Computed values

vdW-DF3-opt2 gives ZrP2O6 in R-3 an ω_max(Γ) without LO-TO splitting of 1098 1/cm and a frequency of the most intense Raman mode in the 700–1400 cm⁻¹ range of 1019 1/cm.
r2SCAN+rVV10 predicts that BaGaSnH in P3m1 has a V/N of 24.0 Å³ per atom.
DFT-r2SCAN gives ZrGa3 in I4/mmm a V/N of 17.2 Å³ per atom. As measured, it has a volume of 17.21 Å³/atom (diffraction).
r2SCAN+rVV10 gives BaPb3Cl8 in Pm an ω_max(Γ) without LO-TO splitting of 224 1/cm, a frequency of the most intense Raman mode in the 120–400 cm⁻¹ range of 170 1/cm, a differential Raman cross-section per unit volume of the most intense peak between 120 and 400 cm⁻¹ of 128.6 10⁻⁹ per cm and steradian, a Raman efficiency summed over all non-longitudinal modes between 120 and 400 cm⁻¹ of 723.0 10⁻⁹ per cm and steradian and an area of the most intense Raman band in the 120–400 cm⁻¹ range as a percentage of the full-spectrum area of 13 %.